With DFT-r2SCAN, we obtain for cubic Nb6BiSb in Pm-3, cubic an αV/3 at 300 K (r2SCAN, full QHA) of 7.7 10⁻⁶/K and a fraction of the positive contribution to thermal expansion canceled by modes with negative Grüneisen parameters at 300 K (r2SCAN) of 0.00 %.
With DFT-r2SCAN, we obtain for monoclinic TiMo3B8 in P21/m, monoclinic an αV/3 at 300 K (r2SCAN, full QHA) of 5.9 10⁻⁶/K and a fraction of the positive contribution to thermal expansion canceled by modes with negative Grüneisen parameters at 300 K (r2SCAN) of 0.00 %.
With DFT-r2SCAN, we obtain for hexagonal ReB2 an αV/3 at 300 K (r2SCAN, full QHA) of 3.9 10⁻⁶/K and a fraction of the positive contribution to thermal expansion canceled by modes with negative Grüneisen parameters at 300 K (r2SCAN) of 0.00 %. Experiment gives it a linear thermal expansion coefficient of 4.8 10⁻⁶/K (along c, 300 K, high-temperature X-ray powder diffraction).
With DFT-r2SCAN, we obtain for monoclinic BCN in P2/m, monoclinic an αV/3 at 300 K (r2SCAN, full QHA) of 1.6 10⁻⁶/K and a fraction of the positive contribution to thermal expansion canceled by modes with negative Grüneisen parameters at 300 K (r2SCAN) of 0.00 %.
Calculations on cubic LuZn11 in Pm-3m, cubic with DFT-r2SCAN yield an αV/3 at 300 K (r2SCAN, full QHA) of 19.9 10⁻⁶/K and a fraction of the positive contribution to thermal expansion canceled by modes with negative Grüneisen parameters at 300 K (r2SCAN) of 1 %.
With DFT-r2SCAN, we obtain for α-Bi2O3 in P21/c, monoclinic an αV/3 at 300 K (r2SCAN, full QHA) of 10.4 10⁻⁶/K and a fraction of the positive contribution to thermal expansion canceled by modes with negative Grüneisen parameters at 300 K (r2SCAN) of 5 %. Experimentally, it has a linear thermal expansion coefficient of 11 10⁻⁶/K (powder, 295 to 1003 K, high-temperature X-ray diffraction).
With DFT-r2SCAN, we obtain for monoclinic GaAl2V3O12 in C2, monoclinic an αV/3 at 300 K (r2SCAN, full QHA) of 13.7 10⁻⁶/K and a fraction of the positive contribution to thermal expansion canceled by modes with negative Grüneisen parameters at 300 K (r2SCAN) of 13 %.
With DFT-r2SCAN, we obtain for zircon-type TaBO4 an αV/3 at 300 K (r2SCAN, full QHA) of 3.1 10⁻⁶/K and a fraction of the positive contribution to thermal expansion canceled by modes with negative Grüneisen parameters at 300 K (r2SCAN) of 2 %.
Calculations on monoclinic ordered AlTa0.25Nb0.75O4 in P2, monoclinic with DFT-r2SCAN yield an αV/3 at 300 K (r2SCAN, full QHA) of 5.9 10⁻⁶/K and a fraction of the positive contribution to thermal expansion canceled by modes with negative Grüneisen parameters at 300 K (r2SCAN) of 0.00 %.
Calculations on tetragonal ThScAu2InSn in P-4m2, tetragonal with DFT-r2SCAN yield an αV/3 at 300 K (r2SCAN, full QHA) of 10.6 10⁻⁶/K and a fraction of the positive contribution to thermal expansion canceled by modes with negative Grüneisen parameters at 300 K (r2SCAN) of 0.00 %.
Calculations on chalcopyrite CuAlS2 with DFT-r2SCAN yield an αV/3 at 300 K (r2SCAN, full QHA) of 8.6 10⁻⁶/K, a fraction of the positive contribution to thermal expansion canceled by modes with negative Grüneisen parameters at 300 K (r2SCAN) of 1 %, a minimum principal CTE α_min at 300 K (r2SCAN) of 4.6 10⁻⁶/K and a largest principal thermal expansion coefficient at 300 K calculated with r2SCAN of 10.1 10⁻⁶/K.
Calculations on triclinic Na19Sm13Bi8O40 in P1, triclinic with r²SCAN+rVV10 yield an αV/3 at 300 K (r2SCAN, full QHA) of 5.8 10⁻⁶/K and a fraction of the positive contribution to thermal expansion canceled by modes with negative Grüneisen parameters at 300 K (r2SCAN) of 19 %.